| crystal | symmetry | experiment | theory | formation energy [eV per atom] |
|---|---|---|---|---|
| TaVC2 | P-6m2 | - | GGA-PBEsol | -0.4 |
| ScB2C2 | P4/mbm | - | r2SCAN meta-GGA | -0.5 |
| rock-salt PbSe | Fm-3m | formation enthalpy -102.9 kJ/mol (298 K) | DFT-LDA | -0.5 |
| TaW3 | Cmmm | - | DFT-LDA | -0.1 |
| TiWN | P4/nmm | - | GGA-PBEsol | -0.4 |
| PbTe (lead telluride) | P-6m2 | PbTe (Fm-3m): formation enthalpy -70.6 kJ/mol (at 298 K) | GGA-PBEsol | -0.3 |
| kotulskite (palladium monotelluride) | P6_3/mmc | formation enthalpy -37.7 kJ/mol (kotulskite, 298.15 K) | GGA-PBEsol | -0.4 |
| ordered Hf0.5Ti0.5N | P4/nmm | - | GGA-PBEsol | -1.9 |